DFT (r2SCAN) gives Cd substituting for Ag in α′-Ag3In (Pm-3m) (1 in 24) an average of the 12 shortest interatomic distances from the doping site of 2.992 angstrom and a lattice volume change on a per-atom basis of 0.698 %.
PBE+D3(BJ) predicts that Ti-site Nb (NbTi) in 1T-TiSe2 (P-3m1, no. 164) (under -3.6% of biaxial strain in the (0001) plane, 1 in 9) has a N(E) within ~0.4 eV of E_F of 0.384 states/eV per atom.
DFT (PBE) predicts that Ni3CoFe2 (C2, no. 5) has a calculated energy gap of 0.00 eV.
DFT (PBEsol) gives ordered Mg0.5Cd0.5Te (P3m1, no. 156) an a of 4.575 angstrom, a unit-cell edge length c of 7.463 angstrom, a ρ of 4.810 g/cm^3, an average nearest-neighbour interatomic distance of 2.796 angstrom and an average distance between Cd and its 4 nearest neighbours of 2.813 angstrom.
DFT (LDA) gives the (100) surface of CaCu2Si2 (I4/mmm) (4.1 Å film) a calculated energy gap of 0.00 eV.
DFT (r2SCAN) predicts that a neutral Nb vacancy in a sheet of NbWS3Se (36-atom cell) (remark: doubtful) has a workfunction of 6.01 eV.
PBE+D3 gives a sheet of MgSbS3 an ionization potential of 6.36 eV.
HSE06@PBE predicts that zinc-blende InP (1 1 0) (4.2 Å film) has an E_vac − E_CBM of 3.41 eV. As measured, it has an electron affinity of 4.4 eV ((110) face, derived from the photoelectric threshold).